First-principles data

Ru₂ZrSi (space group Fm3̄m, #225), uniaxial strain ε = -1% along [001] | HSE06 | calculated lowest direct band-gap energy E_dir: 0.870 eV
TeO3 (space group R-3c), at 8 GPa | r2SCAN | cell parameter a: 4.789 Å | unit-cell edge length c: 13.01 Å | mass per unit volume: 6.770 g cm⁻³ | average nearest-neighbour interatomic distance: 1.900 Å | shortest bond length from Te to its first coordination sphere: 1.900 Å | maximum first-shell bond length around tellurium: 1.900 Å; vs expt.: TeO3 (R-3c) at ambient pressure: a = 4.896, c = 13.022 Å (diffraction), density = 5.1 g/cm³
VTa₃Hf₂C₆ (space group P3m1, #156) | BLYP | electronic DOS in a window of about ±0.4 eV centered on the Fermi energy: 0.317 states/eV per atom
GaNa₃P₂O₈ (space group C2/m, #12) | PBEsol | m_e*: 0.49 m0
K2PbGeBr6 (space group R3) | LDA (remark: doubtful: it relaxed to a cell whose proportions differ from the given one's by over 8%) | θ_D from the mean sound velocity: 129.0 K
SnZn₂SiN₄ (space group I4̄, #82), -2% biaxial strain parallel to (001) | r2SCAN | cell parameter a: 4.497 Å | unit-cell edge length c: 9.135 Å | mass per unit volume: 5.997 g cm⁻³ | average nearest-neighbour interatomic distance: 1.857 Å | shortest bond length from Si to its first coordination sphere: 1.750 Å | maximum first-shell bond length around silicon: 1.750 Å
ZnFeY₂O₆ (space group R3̄, #148), in the unit cell of La₂FeZnO₆ | PBEsol (remark: without LO-TO splitting) | highest optical phonon frequency at Γ: 625 cm⁻¹
CoIn4 (space group I4/mmm) | MACE-MPA-0 (machine-learned potential) | volume: 24 Å3/atom
InSn₃N (space group Pm3̄m, #221) | LDA (remark: doubtful: it includes the strain energy of another functional's geometry) | formation energy per atom: 0.3 eV atom⁻¹
Ba₂N (space group P4/nmm, #129) | HSE06 | calculated band gap: 0.0 eV; vs expt.: Ba2N (R-3m): band gap = 0 eV (metallic, no gap)
In₂B₅Sb₇ (space group R3m, #160) | optB88-vdW | calculated band gap: 0.0 eV
GaB₂N₂P (space group I4̄m2, #119), biaxially strained by +2.4% in the (001) plane, cell otherwise fixed | PBEsol | calculated band gap: 0.8 eV
AlTi₂NbB (space group P4/mmm, #123) | r2SCAN+SOC | volume: 16 Å3/atom
RhMo₃ (space group P6₃/mmc, #194) | r2SCAN+SOC | volume: 15 Å3/atom
ilmenite IrMnO₃ | MACE-MPA-0 (machine-learned potential) (remark: not the ground state) | arithmetic mean of the Voigt and Reuss shear moduli: 36.57 GPa | VRH Young's modulus: 100.9 GPa | VRH Poisson's ratio: 0.379 | v_L (polycrystal): 4.750 km/s | aggregate shear-wave velocity V_S: 2.095 km/s | θ_D from the mean sound velocity: 309.6 K
RuTa₅ (space group C2/m, #12), uniaxial ε_[010] = +3%, ε_⊥ = 0 | PET-OMat-S (machine-learned potential) (remark: without LO-TO splitting) | highest optical phonon frequency at Γ: 185 cm⁻¹
Al₂SrTe₄ (space group I422, #97), -1.5% biaxial strain parallel to (001) | r2SCAN (remark: without LO-TO splitting) | highest optical phonon frequency at Γ: 352 cm⁻¹
In₅AlAs₃Bi₃ (space group P3m1, #156), uniaxial strain ε = -2% along [112̄0] | HSE06 | calculated band gap: 0.0 eV
Ca₂AsSb₂ (space group Immm, #71) | HSE06 | minimum optical phonon frequency ω_min at the Γ point (imaginary modes negative): 72.40 cm⁻¹
CuYAs (space group P6̄m2, #187) | r2SCAN | electronic DOS in a window of about ±0.2 eV centered on the Fermi energy: 0.436 states/eV per atom | mean carrier speed at the Fermi energy: 4.779 10⁵ m/s | Drude ħω_p (rms average over x, y and z): 3.880 eV | ħω_p,ab: 3.964 eV | unscreened plasma frequency along c: 3.708 eV | direction-averaged ρλ: 16.60 10⁻¹⁶ Ω m²
SnSiC₃ (space group R3̄m, #166) | r2SCAN-L | electronic DOS in a window of about ±0.2 eV centered on the Fermi energy: 0.112 states/eV per atom
Al₅Co (space group P4/mmm, #123) | MACE-MPA-0 (machine-learned potential) | formation energy per atom: -0.2 eV atom⁻¹
SnGeSiO₆ (space group P312, #149) | r2SCAN+D3(BJ)-ATM | minimum optical phonon frequency ω_min at the Γ point (imaginary modes negative): 217.1 cm⁻¹ | one-third of the trace of the high-frequency dielectric tensor: 3.824 | orientationally averaged refractive index in the long-wavelength limit: 1.956 | birefringence (n_e − n_o): -0.034
TiMo2Mn (space group F-43m) | PBEsol | bulk modulus K: 238 GPa